According to DFT (LDA), SrRbCsS2O8 [R3m, rhombohedral] (remark: doubtful: it includes the strain energy of another functional's geometry) has an enthalpy of formation of -2.40 eV atom⁻¹.
At the PET-MAD-S 1.6 (machine-learned potential) level, Pb2Hg2AsP2Sb [C2, monoclinic] shows an enthalpy of formation of 0.15 eV atom⁻¹.
At the MGGAC level, Ag2B2TeS2Se [C2, monoclinic] shows an effective mass of electrons of 0.36 m_0.
At the DFT-PBEsol level, SrSnS2 [Pm] shows a Debye characteristic temperature from elastic data of 242.5 K.
According to DFT-HSE06, Ge3Si2C [P3m1, trigonal] (+0.5% biaxial strain parallel to (10-10)) has a volume of 18.3 A^3/atom.
According to DFT-r2SCAN, Al2AuNi [P3m1, trigonal] has a basal-plane ρe-ph at room temperature of 12.15 μΩ cm, a phonon-induced electrical resistivity in the c direction at room temperature of 12.82 μΩ cm, a λep of 0.417 and an electron mean free path (EMFP) at room temperature of 9.288 nm.
At the DFT-PBEsol level, HfSc2P2 [Immm, orthorhombic] (remark: without LO-TO splitting) shows a highest phonon wavenumber at q = 0 (without LO–TO splitting) of 392 cm-1.
At the DFT-r2SCAN level, Ga2Se2Te [I41md, tetragonal] (-0.5% axial strain in the [001] direction) shows a volume of 29.1 A^3/atom. Experiment gives unstrained Ga2Se2Te (I41md) a volume of 28.26 Å³/atom (diffraction).
At the DFT (LDA) level, RbK3Zn2As2H2 [Pm] (-2.4% uniaxial strain along [001]) shows a theoretical band gap of 1.59 eV.
According to DFT-HSE06, beta-cristobalite silica [I-42d, tetragonal] (+4.5% biaxial strain parallel to (110)) has a lattice parameter along the a axis of 5.112 Å, a lattice constant c of 7.657 Å, a D_calc of 1.997 g/cm^3, an average nearest-neighbor distance of 1.613 Å, a d_min(O–first shell) of 1.613 Å and a longest O bond length in the first coordination shell of 1.613 Å. Experiment gives unstrained SiO2 (tridymite, orthorhombic) a density of 2.27 g/cm³. Experiment gives unstrained SiO2 (β-cristobalite, I-42d) a = 5.07, c = 7.17 Å.
At the DFT-r2SCAN level, As2SSe2 [Immm, orthorhombic] shows an enthalpy of formation of 0.01 eV atom⁻¹.
At the HLE17 level, HfS2Br2 [P-1, triclinic] shows an effective mass of electrons of 3.03 m_0.
According to DFT-PBEsol, ZnCd3Se2Te2 [Cmm2] has a volume of 29.4 A^3/atom.
According to DFT (LDA), Rh2ZrHfP2 [R3m, rhombohedral] has a volume of 16.9 A^3/atom.
According to DFT-PBEsol, titanium orthosilicate [Cmmm, orthorhombic] has an enthalpy of formation of -2.93 eV atom⁻¹.
At the DFT-HSE06 level, BeCsBrCl2 [Cc, monoclinic] (+2.4% axial strain in the [100] direction) shows a theoretical band gap of 6.34 eV.
At the DFT-r2SCAN level, WNbVC3 [I4mm, tetragonal] (+1.5% strain along [100], no Poisson relaxation) shows an electronic density of states near the Fermi level (within about 0.2 eV) of 0.465 states/eV per atom, a total energy per atom referenced to zero strain of 4.238 meV atom⁻¹ and a longitudinal stress in uniaxial tension (+) or compression (−) of 8.615 GPa.
At the r²SCAN-L level, Pd2CoFeP2 [P-4m2, tetragonal] shows a volume of 12.8 A^3/atom.
At the DFT-r2SCAN level, Si3MoRu2 [P4/mmm, tetragonal] shows a lattice parameter along the a axis of 2.933 Å, a lattice constant c of 8.955 Å, a D_calc of 8.243 g/cm^3, an average nearest-neighbor distance of 2.544 Å and an average distance between Si and its 8 nearest neighbours of 2.555 Å.
According to DFT-PBEsol, AgSbS [C2/m, monoclinic] (pressure: 1.5 GPa) (remark: without LO-TO splitting) has a highest phonon wavenumber at q = 0 (without LO–TO splitting) of 262 cm-1.
At the DFT (LDA) level, Sn2OFBr [Cmme] (+3.6% shear strain between [010] and [001]) shows a total energy per atom referenced to zero strain of 1.544 meV atom⁻¹ and a shearing stress of 0.725 GPa.
According to r²SCAN+D3(BJ)-ATM, RhIr2ScB2 [Cmmm, orthorhombic] has an enthalpy of formation of -0.70 eV atom⁻¹.
According to DFT-HSE06, WRuPtPd [Pmmm] (remark: without LO-TO splitting) has a highest phonon wavenumber at q = 0 (without LO–TO splitting) of 212 cm-1.
According to PBEsol+SOC, D022 niobium trialuminide has a theoretical band gap of 0.00 eV. When NbAl3 (tI8 (Al3Ti type), I4/mmm) is measured, the band gap is 0 eV (a metal, no gap).